At the r2SCAN level, a neutral Pd-site vacancy in tetragonal MnPdP in P4/nmm (24-site supercell) shows a density of states within about 0.4 eV of the Fermi level of 0.402 states/eV per atom, a spin polarisation near the Fermi level of -29.19 %, a net spin moment of the cell of 16.51 μB and a largest spin moment on one atom of 2.337 μB. At the SG4 level, a neutral Zn-on-La antisite defect (17-fold site) in triclinic La$_3$Au$_3$Zn$_8$ in P$\bar{1}$ (28-site supercell) shows a density of states within about 0.4 eV of the Fermi level of 0.492 states/eV per atom. At the PBEsol level, tetragonal Pt$_5$SnSb in P4/mmm shows a density of states within about 0.4 eV of the Fermi level of 0.389 states/eV per atom. According to vdW-DF3-opt2, a neutral Ti-on-Ni antisite defect in tetragonal TiNiAl$_2$ in P4/mmm (32-site supercell) has a density of states within about 0.4 eV of the Fermi level of 0.637 states/eV per atom. According to LDA, tetragonal YNpH$_4$ in P4/mmm has a density of states within about 0.4 eV of the Fermi level of 1.008 states/eV per atom, a spin polarisation near the Fermi level of 72.13 %, a shear modulus (Hill average) of 42.24 GPa, a Young's modulus (Hill average) of 109.8 GPa, a largest spin moment on one atom of 2.923 μB and an energy of mixing from NpH2 and YH2 in the Fm-3m structure of 7.466 meV/atom. At the r2SCAN level, tetragonal Fe$_2$B (diiron boride) in I4/mcm shows a density of states within about 0.4 eV of the Fermi level of 0.462 states/eV per atom, a spin polarisation near the Fermi level of -44.66 % and a largest spin moment on one atom of 2.500 μB. In experiments on it, the ordered moment is 1.9 μB (tetragonal CuAl2-type, for Fe). At the PBEsol level, orthorhombic Ag$_7$Al in Pmmm shows a density of states within about 0.4 eV of the Fermi level of 0.270 states/eV per atom. According to PBEsol, In2CuCl2Br2 in I4/mmm has a density of states within about 0.4 eV of the Fermi level of 0.474 states/eV per atom. At the PBEsol level, O substituting for B in YbB2 in P6/mmm (1 in 36) shows a density of states within about 0.4 eV of the Fermi level of 2.937 states/eV per atom. At the r2SCAN+rVV10 level, hexagonal Sc$_2$Co$_3$Si in P6$_3$/mmc shows a density of states within about 0.4 eV of the Fermi level of 0.921 states/eV per atom. At the AM05 level, tetragonal LaNiGa$_3$ in I4mm shows a density of states within about 0.4 eV of the Fermi level of 0.505 states/eV per atom. According to r2SCAN+SOC, substitutional Au on the Ni site in tetragonal NbNi$_2$Al in P4/mmm (x_Au = 12.5%) has a density of states within about 0.4 eV of the Fermi level of 0.688 states/eV per atom. According to r2SCAN, trigonal InAl$_5$P$_4$Sb$_2$ in P3m1 has a density of states within about 0.4 eV of the Fermi level of 0.082 states/eV per atom. According to r2SCAN, a neutral Fe-on-Ni antisite defect in rhombohedral Zr$_2$Fe$_3$Ni in R$\bar{3}$m (24-site supercell) (remark: not the ground state) has a density of states within about 0.4 eV of the Fermi level of 0.861 states/eV per atom, a spin polarisation near the Fermi level of -33.91 %, a net spin moment of the cell of 20.08 μB and a largest spin moment on one atom of 2.227 μB. According to HSE06, a neutral Au-on-Ag antisite in Mg2AuAg in P4/mmm (32-atom cell) has a density of states within about 0.4 eV of the Fermi level of 0.246 states/eV per atom. According to MS-PBEl, a neutral Sb-site vacancy (site 3 of 7) in monoclinic Ti$_4$GeSb$_7$ in Pm (24-site supercell) has a density of states within about 0.4 eV of the Fermi level of 0.536 states/eV per atom. At the LDA level, ZrTi2N4 in Cmcm shows a density of states within about 0.4 eV of the Fermi level of 0.104 states/eV per atom. According to LDA, cubic MgScNi$_4$ in F$\bar{4}$3m has a density of states within about 0.4 eV of the Fermi level of 0.830 states/eV per atom. At the TASK level, substitutional P on the Pt site in 1T-platinum ditelluride (sublattice concentration 1/9) (remark: doubtful) shows a density of states within about 0.4 eV of the Fermi level of 0.326 states/eV per atom. According to GFN1-xTB (tight binding), rhombohedral Ti$_3$CoS$_6$ in R$\bar{3}$ (remark: doubtful: it relaxed to a cell whose proportions differ from the given one's by over 8%) has a density of states within about 0.4 eV of the Fermi level of 1.800 states/eV per atom. At the LDA level, substitutional Au on the Ru site in cubic Ba$_2$RuIrGa$_6$ in Fm$\bar{3}$m (sublattice concentration 1/4) shows a density of states within about 0.4 eV of the Fermi level of 0.387 states/eV per atom. According to r2SCAN, tetragonal Ti$_2$InAl in P4/mmm has a density of states within about 0.4 eV of the Fermi level of 0.752 states/eV per atom, a shear modulus (Hill average) of 66.78 GPa, a Young's modulus (Hill average) of 167.4 GPa, an elastic constant C11 of 207.3 GPa, an elastic constant C12 of 65.71 GPa and an elastic constant C13 of 72.61 GPa. At the r2SCAN level, a neutral Si-on-Cu antisite defect (site 3 of 5) in monoclinic Cu$_5$Si (pentacopper silicide) in Cm (36-site supercell) shows a density of states within about 0.4 eV of the Fermi level of 0.276 states/eV per atom. At the HSE06 level, triclinic Zr$_5$TiC$_6$ in P$\bar{1}$ shows a density of states within about 0.4 eV of the Fermi level of 0.107 states/eV per atom.